r2SCAN+U gives lithium molybdenum oxide (LiMoO2) [R-3m, #166] an average volume per atom of 10.2 Å³ per atom.

r2SCAN+U predicts that iron aluminum oxide (Fe2AlO4) [C2/c, #15] has a G of 74 GPa and a Young's modulus E of 196 GPa.

r2SCAN+rVV10 gives Al3SbO6 [C2/m, #12] a magnetic moment per atom of 0.00 μB/atom.

DFT (r2SCAN) predicts that lanthanum platinum niobium oxide (LaPtNbO6) [P2_1/c, #14] has an average volume per atom of 12.9 Å³ per atom.

G0W0 from r2SCAN, before the exciton gives CaBe(CO3)2 [C222_1, #20] a one-shot GW bandgap before subtracting the exciton binding energy of 8.95 eV.

DFT (r2SCAN) predicts that yttrium iron silicide (YFeSi2) [Cmcm, #63] has a maximum local magnetic moment of 2.60 μ_B, a Js of 0.00 T, an abs((N_↑ − N_↓)/(N_↑ + N_↓)) at EF of 0.00 % and an energy gain of the FM state over the most stable alternative spin configuration of -7 meV per magnetic atom.

r2SCAN+DMFT at 600 K with a fixed double counting gives Co3Cu5 [R-3m] (double counting: fixed, bands: r2scan, kelvin: 600) a DMFT magnetic-ion character of the band-edge states (lesser of the two edge values, 0 if there is no gap or a broad band defines it) of 0.00 %.

r2SCAN+rVV10 gives Ba2Ag2PbBi2Mg2Te6 [R-3m, #166] a G of 14 GPa and a Young's modulus E of 36 GPa.

r2SCAN+rVV10 gives titanium selenide (Ti2Se5) [P-1, #2] a magnetic moment per atom of 0.00 μB/atom.

r2SCAN+rVV10 gives CdSnGe2Te4 [P4/mmm, #123] a density of 6.61 g/cm3, a formation energy with respect to competing phases of 67 meV/atom, a cohesive energy of the solid of 3.03 eV/atom and a density of states at the Fermi level of 0.05 per eV per atom.

r2SCAN+rVV10 predicts that zirconium aluminum antimonide (Zr2AlSb2) [Cmce, #64] has a computed band gap of 0.00 eV.

DFT (r2SCAN) predicts that CoGe2 [Cmce] has a G of 78 GPa and a Young's modulus E of 199 GPa.

DFT (r2SCAN) predicts that Ru34AlO2 [P-3m1] has a bulk elastic modulus of 331 GPa.

r2SCAN+rVV10 gives barium yttrium silver telluride (BaYAgTe3) [Cmcm, #63] an average volume per atom of 32.0 Å³ per atom. Experiment gives it a volume of 31.42 Å³/atom (diffraction).

r2SCAN+rVV10 gives ZnSnSiO5 [Pnna, #52] a ΔEf of -2.04 eV/atom.

DFT (r2SCAN) predicts that the (100) surface of BaCu2S2 [P21/c] has an ionization potential (IP) of 3.13 eV.

hybrid DFT (HSE06) gives barium cobalt oxide (BaCo2O4) [Cmc2_1, #36] a computed minimum direct band gap of 2.86 eV, a density of 4.99 g/cm3 and a formation energy with respect to competing phases of 5 meV/atom.

DFT (r2SCAN) gives ZnGa2SiO6 [Aem2, #39] a density of 5.44 g/cm3 and a cohesive energy of the solid of 5.14 eV/atom.

DFT (r2SCAN) predicts that Fe2GeO5 [P21/c] has a density of 5.67 g/cm3 and a cohesive energy of the solid of 5.08 eV/atom.

hybrid DFT (HSE06) gives TiGeF6 [R-3] a computed band gap of 5.16 eV.

hybrid DFT (HSE06) predicts that BeSO4 [I-4] has a computed minimum direct band gap of 9.35 eV.

r2SCAN+DMFT at 600 K with a fixed double counting, paramagnetic gives CaCo4N4 [I4/m] (double counting: fixed, bands: r2scan, kelvin: 600) a paramagnetic DMFT band gap of 0.0 eV, a correlation-induced mass enhancement calculated with DMFT of 1.39, a Sommerfeld coefficient γ per formula unit from DMFT of 26.1 mJ/(mol K²), a largest long-lived local moment of the paramagnet along a single axis from dynamical mean-field theory of 0.25 μ_B and a highest DMFT-calculated instantaneous local moment along the quantization axis of 1.54 μ_B.

r2SCAN+U gives barium cuprate [I4_1/amd, #141] a density of 5.85 g/cm3 and a formation energy with respect to competing phases of -24 meV/atom.

DFT-PBEsol predicts that zirconium oxide (Zr3O) [Cmc2_1, #36] has a density of 6.89 g/cm3, a formation energy with respect to competing phases of 50 meV/atom and a density of states at the Fermi level of 0.66 per eV per atom.

r2SCANh predicts that NaTaO3 [Fd-3m] has an average volume per atom of 14.0 Å³ per atom. In the lab, NaTaO3 (Pnma) shows a volume of 12.54 Å³/atom (diffraction).

DFT (r2SCAN) gives the (100) surface of Li3BiO4 [P42/mnm] a surface energy of 0.71 J/m2.

DFT (r2SCAN) predicts that magnesium indium silicide (MgInSi) [Cmcm, #63] has a density of 4.35 g/cm3, a formation energy with respect to competing phases of 175 meV/atom, a cohesive energy of the solid of 2.86 eV/atom and a density of states at the Fermi level of 0.41 per eV per atom.

DFT (r2SCAN) predicts that lithium indium oxide (Li4InO2) [P-3m1, #164] has an average volume per atom of 10.8 Å³ per atom.

the RPA on formation and cohesion (on r2SCAN's orbitals) gives Ti2NiB3 [Pmmm] a RPA cohesive energy of 5.91 eV/atom.

DFT (r2SCAN) predicts that InAl(BO3)2 [R32, #155] has a magnetic moment per atom of 0.00 μB/atom.

r2SCAN+rVV10 gives RhSb3 [Im-3] (no spin) an average volume per atom of 24.9 Å³ per atom. Experimentally, RhSb3 (Im-3) has a volume of 24.59 Å³/atom (diffraction).

r2SCAN+U gives CoMnTiO4 [Imma] a density of 4.75 g/cm3 and a formation energy with respect to competing phases of 50 meV/atom.